| formula | space group | functional | εs | experimental value |
|---|---|---|---|---|
| Sr2Nb2O7 | Cmc21 | r2SCAN+rVV10 | 43.5 | static permittivity = 42 (at 100 kHz) |
| BaNiF4 | Cmc21 | r2SCAN+U, with HSE06's ε∞ | 9.9 | - |
| bismuth zinc oxyborate (Bi2ZnB2O7) | Pba2, #32 | HSE06+D3 | 18.9 | static permittivity = 18.3 (orthorhombic, single crystal, 298 K, component eps33, constant stress) |
| Ba5Nb4O15 | P-3m1 | HSEsol | 56.8 | static permittivity = 39 (ceramic, at 4.7 GHz) |
| beryllonite (NaBePO4) | P21/c | GGA-PBEsol | 6.9 | - |
| BaO5Tm2Zn | Pnma, #62 | r2SCANh | 17.5 | static permittivity = 16.1 (at 9.9 GHz) |
| langasite-type strontium tantalum gallium silicate | - | HSE06+D3 | 13.6 | static permittivity = 11.8 (langasite type, single crystal, along a, 298 K) |
| BaGa2Ge2O8 | P21/c, #14 | PBE0 | 7.2 | static permittivity = 7 (P21/a, ceramic, at ~13 GHz, 98% dense) |
| rock-salt RbF | Fm-3m | RPBE | 9.3 | static permittivity = 6.5 (table mostly at 300 K) |
| neodymium aluminum oxide (NdAlO3) | R-3c, #167 | RPBE | 30.8 | static permittivity = 22 (powder, microwave permittivity) |
| B2BaCuO5 | C2, #5 | LDA | 8.9 | static permittivity = 7.3 (ceramic, microwave frequency) |
| LiMgO4V | Cmcm, #63 | r2SCANh | 8.8 | static permittivity = 9.1 (microwave dielectric measurement) |